Calculated properties

Crystal	Symmetry	System	Functional	Calculated band gap [eV]	experiment
MgCdZnTe$_3$	P3m1	-	PBE+D3	0.90	-
Hf$_2$Sn$_3$S$_5$Se$_5$	P3m1	-	rev-vdW-DF2	0.42	-
ordered Ga$_{0.5}$Al$_{0.5}$As	Pmn2$_1$	(110) slab, t$_{film}$ = 3.6 Å	HSE06@PBE	0.70	-
MoAlB MAB phase	Cmcm	(001) surface, 4.6 Å film	DFT-PBEsol	0.00	bulk MoAlB (Cmcm): band gap = 0 eV (a metal, no gap)
ordered CdS$_{0.2}$Se$_{0.8}$	Imm2	(100) slab, t$_{film}$ = 4.3 Å	DFT-r2SCAN	2.32	-
diamond cubic Si	-	(111) slab, 6.3 Å slab, dangling bonds saturated with H	HSE06@PBE	2.05	bulk Si (cubic, Fd-3m): band gap = 1.12 eV (298 K)
Y$_3$Ru	Pnma	(010) slab, t$_{film}$ = 13.6 Å	DFT-HSE06	0.00	-
orthorhombic ZnSiN$_2$	-	-	DFT-r2SCAN	3.74	-
Pd4Se	P-421c	(001) surface, 8.5 Å film	DFT-PBEsol	0.00	bulk Pd4Se (P-421c): band gap = 0 eV (a metal, no gap)
CoSn$_2$	-	(101)-oriented slab, thickness ~8 Å, Si replacing the outermost Sn atoms	DFT (LDA)	0.00	-
α-cristobalite SiO$_2$	-	(100) slab, t$_{film}$ = 7.6 Å	DFT-PBEsol	5.63	SiO2 (P3221): optical gap = 8.5 eV (the onset of absorption, not the exciton's peak, at 80 K, by optical absorption, on a single crystal)
CsRbH4P2O8	Pm	-	DFT-HSE06	6.72	-
ZnSnBi$_2$	R3m	(11$\bar{2}$0) slab, t$_{film}$ = 9.2 Å	PBE+D3(BJ)	0.00	-
BaHgO$_2$	R$\bar{3}$m	-	DFT-PBE	2.29	-
NaMgP	Cmc2$_1$	-	LAK	1.72	-
3R-WS2	R3m	sheet, 1 layer	r2SCAN+rVV10	2.06	WS2 (R3m): optical gap = 2.0 eV (nanostructure, 1 layer, 295 K, photoluminescence)
B20 FeSi	-	(001) slab, t$_{film}$ = 8.8 Å	DFT-HSE06	0.00	bulk FeSi (P213): band gap = 0.06 eV (electrical transport)
Ga$_3$PAs$_2$	Pmn2$_1$	(100) slab, t$_{film}$ = 4.0 Å	HSE06@PBE	2.33	-
ordered BiSbS$_{1.5}$Te$_{0.75}$Se$_{0.75}$	Pm	-	PBE+D3(BJ)	0.24	-
HfZrN2	R-3m	(10-10) surface, 3.7 Å film	DFT-PBEsol	0.00	-
ordered ZrW$_{0.5}$Mo$_{0.5}$Al$_6$	Pmmm	-	AM05	0.00	-
ordered In$_{0.5}$Ga$_{0.5}$S$_{0.25}$Se$_{0.75}$	Cm	nanosheet, 2L	DFT-r2SCAN	1.59	-
Sb2SSeTe	R3m	-	r2SCAN+D4	0.75	-
ordered Hg$_{0.25}$Mg$_{0.5}$Zn$_{0.25}$S$_{0.5}$Te$_{0.5}$	P1	-	AM05	0.27	-